Computed values

| Crystal | Symmetry | Case | Method | Remark | Result | experimental value |
|---|---|---|---|---|---|---|
| α-Si3N4 | P31c | biaxially strained by -2.4% in the (0001) plane | PBE | - | calculated smallest direct gap 5.189 eV | unstrained Si3N4 (P31c): optical gap 5.6 eV (powder, diffuse reflectance edge) |
| anatase HfO2 | I41/amd | - | PBE | - | formation energy -3.6 eV per atom | HfO2 (monoclinic, P21/c): formation enthalpy -1144.7 kJ/mol (298 K) |
| NiCu | Cmmm | - | EAM (force field) | - | volume 12 Å³ per atom | - |
| trigonal Te | - | - | r2SCAN+D4 | - | volume 35 Å³ per atom | volume 33.77 Å³/atom (diffraction) |
| CdS5 | Pmn21 | - | LDA | doubtful: it includes the strain energy of another functional's geometry | formation energy -0.1 eV per atom | - |
| Ta2GeSn | P3m1 | - | rVV10 | - | volume 24 Å³ per atom | - |
| Cd3CuO4 | C2/m | - | PBE+D3 | - | magnetic moment 0.1 μB per atom | - |
| HfScAuGa | F-43m | - | PBEsol | - | density of states within about 0.2 eV of the Fermi level 1.254 states/eV per atom; mean Fermi velocity 2.085 10⁵ m/s | - |